First-principles data

crystal	space group	case	method	result	measured
O5Sn3Zn2	I4/mmm, No. 139	-	PBEsol	volume 15.3 Å³/atom	-
SnWO5	Pmc21	-2% uniaxial strain along [001]	MACE-MPA-0 (machine-learned potential)	volume 17.0 Å³/atom	-
CGeSn	P3m1, No. 156	-	PBEsol	density 6.107 g/cm³; mean distance to the nearest neighbour 2.130 Å; lattice constant a 3.322 Å; lattice constant c 11.57 Å; mean distance from the Sn site to its 4 nearest neighbours 2.654 Å	-
MgO4Zn3	P3m1, No. 156	+0.8% isotropic strain within the (0001) plane	PBEsol+D3	theoretical band gap 1.32 eV	MgO4Zn3 (alloy, P63mc): band gap = 3.83 eV (film, optical absorption)